Computed values

Mn3B (I4/mcm) by r²SCAN => formation energy per atom -0.15 eV atom⁻¹
SnSe (Cmcm) by HSEsol => calculated E$_g$^dir 0.61 eV, volumetric mass density 6.40 g/cc, decomposition energy ΔE$_d$ (compound minus competing phases) 18 meV per atom; vs experiment: SnSe (Pnma): density = 6.179 g/cm³ (273 K); SnSe (orthorhombic (GeS-type, Pnma)): smallest direct gap = 1.07 eV (single crystal, 20 K, photoreflectance)
CuFeO(PO$_4$) (C2/c) by a study of an altermagnet's splitting in HSE06 (with r2SCAN's k-mesh correction) (remark: from a coarse k-mesh) => average altermagnetic splitting ⟨ΔE⟩ from HSE06 0.086 eV
LuCo5 (P6/mmm) by r²SCAN => formation energy per atom -0.09 eV atom⁻¹
CrNi$_6$As (Fm$\bar{3}$m) by PBE => maximum on-site magnetic moment 2.31 μ_B, magnetisation μ$_{0M}$ 0.34 T, magnitude of the spin polarisation of the Fermi-level density of states 46 %, energy by which FM order is favored over the best competing order 95 meV per magnetic atom
ZrNbGa (I4/mmm), spin polarisation off by r²SCAN => atomic volume 18.9 Å3/atom
orthorhombic PaTaO₅ (Pma2) by r2SCAN, of the electrons alone => refr. index 2.175, birefringence magnitude 0.040
B3 magnesium sulfide by PBE => volumetric mass density 2.02 g/cc, decomposition energy ΔE$_d$ (compound minus competing phases) 14 meV per atom, atomisation energy per atom 3.71 eV atom⁻¹; vs experiment: MgS (Fm-3m): cohesive energy = 4.04 eV per atom (with the zero-point energy taken out); MgS (NaCl type, Fm-3m): density = 2.66 g/cm³
potassium pyrovanadate (P1) by r²SCAN => volumetric mass density 2.72 g/cc, atomisation energy per atom 4.98 eV atom⁻¹
VSBr$_3$ (P2/c) by r2SCAN+U+rVV10 => maximum on-site magnetic moment 1.20 μ_B, magnetisation μ$_{0M}$ 0.00 T, energy by which FM order is favored over the best competing order -48 meV per magnetic atom
MnGe$_2$F$_6$ (C2/c) by r2SCAN+U => atomic volume 20.7 Å3/atom
LiNiRhCl$_6$ (R3), element: Li by r²SCAN => average lithium binding energy E$_b$ 4.30 eV atom⁻¹, average open-circuit voltage (OCV) for full lithium removal 4.30 V, volume change upon lithium uptake relative to the lithium-free structure 7.6 %, ΔE vs. competing phases (all Li extracted) 25 meV per atom, V$_{avg}$ for complete Li removal 4.30 V